DFT results

Calculations on monoclinic MnFeSi [Cm] with DFT-PBEsol yield a magnetization M of 0.00 Bohr magnetons per atom.

With DFT-PBEsol, we obtain for monoclinic Hf3Mn2Co2 [C2/m] a magnetization M of 0.96 Bohr magnetons per atom.

With DFT (r2SCAN), we obtain for orthorhombic FeCu3F7 [Cmmm] (remark: doubtful: the cells may be in different spin or electronic states, so their differences needn't come from the stated change) a magnetization M of 0.55 Bohr magnetons per atom.

Calculations on cubic Mn2CoAl [F-43m] (under biaxial strain of +1.5% in the (110) plane) with DFT (r2SCAN) yield a magnetization M of 2.00 Bohr magnetons per atom. Experimentally, unstrained Mn2CoAl (F-43m) has a saturation moment per atom of 0.4825 μB (polycrystal, spontaneous magnetisation from isotherms at 2 K up to 10 T).